TlCdFCl2 [P2_1/m] by DD-PBE0 → calculated lowest direct band-gap energy E_dir 5.651 eV
LaScCu2O4 [P-3m1] by DFT-HSE06 → calculated lowest direct band-gap energy E_dir 3.679 eV
SrCaSc2P2O2 [Pm] by PBEsol0+SOC → calculated lowest direct band-gap energy E_dir 3.033 eV
LuVO4 [Cmcm] by PBEsol+U → calculated lowest direct band-gap energy E_dir 3.446 eV; vs measured: LuVO4 (I41/amd): band gap 3.8 eV (single crystal)
Li2MgC2O6 [R-3m] by GW (G0W0 from PBEsol) → calculated lowest direct band-gap energy E_dir 6.592 eV
CsKMg2Sb2 [P4mm] by DFT (LDA) → calculated lowest direct band-gap energy E_dir 1.081 eV
ZnTe [P6_422] by DD-RSH-CAM → calculated lowest direct band-gap energy E_dir 1.322 eV; vs measured: ZnTe (F-43m): band gap 2.3 eV (bulk)
Al4N3P [P-43m] by N12-SX → calculated lowest direct band-gap energy E_dir 0.683 eV
AlSCl [P3m1] by r2SCAN0 → calculated lowest direct band-gap energy E_dir 6.358 eV
Rb2H2Se [C2/c], on the lattice of Rb2H2Te by DFT-r2SCAN → calculated lowest direct band-gap energy E_dir 3.169 eV
RbPCl3F [P1], on the lattice of RbAsCl3F by SCAN0 → calculated lowest direct band-gap energy E_dir 6.014 eV
AuCl [Cmme] by DD-RSH-CAM → calculated lowest direct band-gap energy E_dir 3.480 eV
AlSi3C3N [Pm] by mBJ → calculated lowest direct band-gap energy E_dir 4.287 eV
PbS [R3m] by DFT-HSE06 → calculated lowest direct band-gap energy E_dir 2.432 eV; vs measured: PbS (rocksalt, Fm-3m): smallest direct gap 0.41 eV (300 K, direct)
GaPOS3 [P1], +1.2% uniaxial strain along [001] by GW (G0W0 from HSE06) → calculated lowest direct band-gap energy E_dir 5.299 eV
In2GaAlP3Sb [Cm] by SCAN → calculated lowest direct band-gap energy E_dir 0.531 eV
CaTa2O6 [P4/mmm] by SOGGA → calculated lowest direct band-gap energy E_dir 2.693 eV
PbSnO3 [C2/m] by DFT-HSE06 → calculated lowest direct band-gap energy E_dir 3.409 eV; vs measured: PbSnO3 (Fd-3m): band gap 2.8 eV (powder, UV-vis diffuse reflectance)
ScInN2 [Pmn2_1] by TPSSh → calculated lowest direct band-gap energy E_dir 2.164 eV
rock-salt CaTe [Fm-3m], +1.5% biaxial strain in the (110) plane by rSCAN → calculated lowest direct band-gap energy E_dir 2.927 eV
chalcopyrite MgSiN2, +3% biaxial strain in the (001) plane by DFT-PBEsol → calculated lowest direct band-gap energy E_dir 3.590 eV; vs measured: MgSiN2 (Pna21): smallest direct gap 6.35 eV (film, optical transmittance)
CsMgI3 [P6_3/mmc] by DFT-PBEsol → calculated lowest direct band-gap energy E_dir 3.164 eV; vs measured: band gap 4.8 eV (CsNiCl3 type, approximate value)
In2Ga3AlAs6 [P3m1] by sX-LDA → calculated lowest direct band-gap energy E_dir 0.562 eV
MgTaIrZn [F-43m] by r2SCAN+rVV10 (remark: doubtful: the gap is so narrow that the bands may be crossed or inverted) → calculated lowest direct band-gap energy E_dir 1.007 eV